Simulation summary

| Compound | Space group | Theory | Result | observed |
|---|---|---|---|---|
| lithium palladium scandium oxide Li₃PdSc₃O₈ | R-3m | HSE | calculated direct band gap 3.55 eV; calculated band-gap energy (incl. SOC) 3.48 eV | - |
| TiMoP₃O₁₂ | R3c | r2SCAN+U | O 2p orbital occupancy per atom 5.0; barycentre of the filled part of the O 2p band referenced to the valence band edge Ev -3.95 eV | - |
| calcium tungsten oxide Ca₃WO₆ | R-3 | GW (G0W0 from r2SCAN) | calculated direct band gap 5.58 eV; Z factor at the valence band edge 0.75; Z(CBM) 0.80; calculated band-gap energy (incl. SOC) 5.50 eV; calculated minimum direct band gap with spin-orbit coupling 5.50 eV | Ca3WO6 (P21/c): band gap = 3.6 eV (powder, diffuse reflectance) |
| Rh4Sb3As | Pm | r²SCAN | partial DOS of Rh 4d states at EF per eV and Rh atom 0.50; partial DOS of Sb 5s states at EF per eV and Sb atom 0.062; partial DOS of Sb 5p states at EF per eV and Sb atom 0.20; partial DOS of As 4s states at EF per eV and As atom 0.086; partial DOS of As 4p states at EF per eV and As atom 0.22 | - |